Simulation summary

Cu2Al3 (P-3m1), -0.8% biaxial strain in the (0001) plane
functional: DFT-PBE
cell parameter a: 4.109 Å
lattice parameter c: 5.061 Å
theoretical density: 4.668 g/cm^3
nearest-neighbor distance averaged over all atoms: 2.478 Å
shortest Cu–X distance (X in the first shell): 2.471 Å
d_max from Cu to its first coordination shell: 2.877 Å
expt.: unstrained Cu2Al3 (τ3, P-3m1): a = 4.106, c = 5.094 Å

MgZrRuIn (P4mm, tetragonal)
functional: DFT-PBEsol
cell parameter a: 3.272 Å
lattice parameter c: 7.008 Å
theoretical density: 7.337 g/cm^3
nearest-neighbor distance averaged over all atoms: 2.805 Å
shortest Ru–X distance (X in the first shell): 2.706 Å
d_max from Ru to its first coordination shell: 2.794 Å

BaBiO₂Br (I4mm, tetragonal), +1% uniaxial strain along [110]
functional: DFT-PBEsol
cell parameter a: 4.077 Å
lattice parameter c: 13.46 Å
theoretical density: 6.802 g/cm^3
nearest-neighbor distance averaged over all atoms: 2.548 Å
shortest Bi–X distance (X in the first shell): 2.247 Å
d_max from Bi to its first coordination shell: 2.247 Å

Li14MnFeO9 (P1)
functional: PBE+U
cell parameter a: 5.847 Å
unit-cell parameter b: 5.857 Å
lattice parameter c: 8.074 Å

W2SeTe3 (P3m1), at 4 GPa
functional: PBE+D3(BJ)
cell parameter a: 3.389 Å
lattice parameter c: 13.08 Å
theoretical density: 10.59 g/cm^3
nearest-neighbor distance averaged over all atoms: 2.647 Å
shortest Te–X distance (X in the first shell): 2.697 Å
d_max from Te to its first coordination shell: 2.707 Å

LuOs₃B₂ (P6/mmm, hexagonal)
functional: DFT (r2SCAN)
cell parameter a: 5.490 Å
lattice parameter c: 3.012 Å
theoretical density: 16.21 g/cm^3
nearest-neighbor distance averaged over all atoms: 2.324 Å
shortest B–X distance (X in the first shell): 2.186 Å
d_max from B to its first coordination shell: 2.186 Å
expt.: a = 5.449, c = 3.058 Å (polycrystal, 295 K, powder XRD)

Ba₂ZrTiO₆ (Pmm2, orthorhombic), +3% biaxial strain in the (001) plane
functional: DFT-PBE
cell parameter a: 4.263 Å
unit-cell parameter b: 8.432 Å
lattice parameter c: 4.126 Å
theoretical density: 5.707 g/cm^3
nearest-neighbor distance averaged over all atoms: 2.176 Å
shortest Ti–X distance (X in the first shell): 1.818 Å

MgGeO3 (R32), at 8 GPa
functional: DFT-PBE
cell parameter a: 4.990 Å
lattice parameter c: 13.32 Å
theoretical density: 5.027 g/cm^3
nearest-neighbor distance averaged over all atoms: 1.929 Å
shortest Mg–X distance (X in the first shell): 1.966 Å
d_max from Mg to its first coordination shell: 2.159 Å
expt.: MgGeO3 (ilmenite, R-3) at ambient pressure: density = 4.97 g/cm³

α-quartz SiO2 (P3121)
functional: DFT-PBEsol
cell parameter a: 4.958 Å
lattice parameter c: 5.453 Å
theoretical density: 2.578 g/cm^3
nearest-neighbor distance averaged over all atoms: 1.621 Å
shortest O–X distance (X in the first shell): 1.621 Å
d_max from O to its first coordination shell: 1.625 Å
expt.: a = 4.91, c = 5.394 Å (quartz), density = 2.65 g/cm³ (β-quartz (low-temperature form, trigonal), 293 K)

GeSi₅N₈ (R3̄m, rhombohedral)
functional: DFT-PBEsol
cell parameter a: 5.528 Å
lattice parameter c: 13.61 Å
theoretical density: 4.498 g/cm^3
nearest-neighbor distance averaged over all atoms: 1.817 Å

Ru (ruthenium), -1.2% biaxial strain in the (11-20) plane
functional: DFT-PBEsol
cell parameter a: 2.673 Å
lattice parameter c: 4.192 Å
theoretical density: 12.81 g/cm^3
nearest-neighbor distance averaged over all atoms: 2.602 Å
shortest Ru–X distance (X in the first shell): 2.602 Å
d_max from Ru to its first coordination shell: 2.713 Å
expt.: unstrained Ru (hcp, P63/mmc): a = 2.71 Å, density = 12.36 g/cm³ (293 K, X-ray diffraction)

Nb2O5 (Pmmn), -3% biaxial strain in the (010) plane
functional: DFT-PBEsol
cell parameter a: 3.703 Å
unit-cell parameter b: 13.25 Å
lattice parameter c: 3.825 Å
theoretical density: 4.705 g/cm^3
nearest-neighbor distance averaged over all atoms: 1.869 Å
shortest O–X distance (X in the first shell): 1.823 Å
expt.: unstrained Nb2O5 (phase not stated): density = 4.6 g/cm³ (given as specific gravity)

Co4Ni4Ge3Si5 (Pm)
functional: DFT-PBEsol
cell parameter a: 5.797 Å
unit-cell parameter b: 3.142 Å
lattice parameter c: 10.59 Å
theoretical density: 7.136 g/cm^3
nearest-neighbor distance averaged over all atoms: 2.278 Å
conventional unit cell angle β: 90.17 deg

LuNi₄Sn (F4̄3m, cubic)
functional: DFT-PBE
cell parameter a: 7.005 Å
theoretical density: 10.21 g/cm^3
nearest-neighbor distance averaged over all atoms: 2.617 Å
shortest Ni–X distance (X in the first shell): 2.473 Å
d_max from Ni to its first coordination shell: 2.480 Å
expt.: a = 6.981 Å (diffraction)

Ni₂CuSn (Ama2, orthorhombic), +2.4% biaxial strain in the (001) plane
functional: DFT-PBEsol
cell parameter a: 4.341 Å
unit-cell parameter b: 9.437 Å
lattice parameter c: 5.145 Å
theoretical density: 9.442 g/cm^3
nearest-neighbor distance averaged over all atoms: 2.513 Å
shortest Cu–X distance (X in the first shell): 2.480 Å

Ga₃AlO₆ (Cm, monoclinic), +1% uniaxial strain along [010]
functional: DFT-PBEsol
cell parameter a: 12.09 Å
unit-cell parameter b: 3.037 Å
lattice parameter c: 5.776 Å
theoretical density: 5.363 g/cm^3
nearest-neighbor distance averaged over all atoms: 1.857 Å
shortest Al–X distance (X in the first shell): 1.867 Å

Na₄AuCuP₂ (C2/m, monoclinic), -1.5% biaxial strain in the (100) plane
functional: DFT-PBE
cell parameter a: 7.005 Å
unit-cell parameter b: 8.600 Å
lattice parameter c: 5.424 Å
theoretical density: 4.213 g/cm^3
nearest-neighbor distance averaged over all atoms: 2.613 Å
shortest P–X distance (X in the first shell): 2.258 Å

ScMnCo (Imma, orthorhombic)
functional: DFT-PBEsol
remark: not the ground state
cell parameter a: 4.552 Å
unit-cell parameter b: 4.991 Å
lattice parameter c: 6.967 Å
theoretical density: 6.665 g/cm^3
nearest-neighbor distance averaged over all atoms: 2.477 Å

La2ScInO6 (P21/c), +2.4% biaxial strain in the (001) plane
functional: DFT-PBEsol
cell parameter a: 5.804 Å
unit-cell parameter b: 5.994 Å
lattice parameter c: 9.835 Å
theoretical density: 6.404 g/cm^3
nearest-neighbor distance averaged over all atoms: 2.170 Å
shortest In–X distance (X in the first shell): 2.140 Å

In₆WO₁₂ (R3̄, rhombohedral), -1.5% biaxial strain in the (0001) plane
functional: DFT-PBEsol
cell parameter a: 9.358 Å
lattice parameter c: 9.063 Å
theoretical density: 7.717 g/cm^3
nearest-neighbor distance averaged over all atoms: 2.005 Å
shortest W–X distance (X in the first shell): 1.928 Å
d_max from W to its first coordination shell: 1.928 Å
expt.: unstrained In6WO12 (R-3): a = 9.472, c = 8.939 Å (diffraction)

C49 hafnium disilicide
functional: DFT-PBEsol
cell parameter a: 3.653 Å
unit-cell parameter b: 14.37 Å
lattice parameter c: 3.636 Å
theoretical density: 8.165 g/cm^3
nearest-neighbor distance averaged over all atoms: 2.553 Å
d_min(Hf–any atom): 2.674 Å
expt.: a = 3.677, b = 14.55, c = 3.649 Å (X-ray diffraction, on the paper's own axes), density = 8.03 g/cm³ (orthorhombic, theoretical (X-ray) density)

Cd₄S₃Se (P3m1, trigonal), at 8 GPa
functional: DFT-PBE
cell parameter a: 4.071 Å
lattice parameter c: 13.31 Å
theoretical density: 5.429 g/cm^3
nearest-neighbor distance averaged over all atoms: 2.482 Å
shortest S–X distance (X in the first shell): 2.464 Å
d_max from S to its first coordination shell: 2.476 Å

BaHgPbSe3 (P-6)
functional: DFT-PBE
cell parameter a: 7.609 Å
lattice parameter c: 5.092 Å
theoretical density: 5.086 g/cm^3
nearest-neighbor distance averaged over all atoms: 2.935 Å
shortest Se–X distance (X in the first shell): 2.595 Å
d_max from Se to its first coordination shell: 2.595 Å

Mg₃Ir (P6₃/mmc, hexagonal), +1.5% biaxial strain in the (0001) plane
functional: DFT-PBEsol
cell parameter a: 4.608 Å
lattice parameter c: 8.154 Å
theoretical density: 5.871 g/cm^3
nearest-neighbor distance averaged over all atoms: 2.666 Å
shortest Mg–X distance (X in the first shell): 2.661 Å
d_max from Mg to its first coordination shell: 3.010 Å
expt.: unstrained Mg3Ir (P63/mmc): a = 4.549, c = 8.229 Å (diffraction)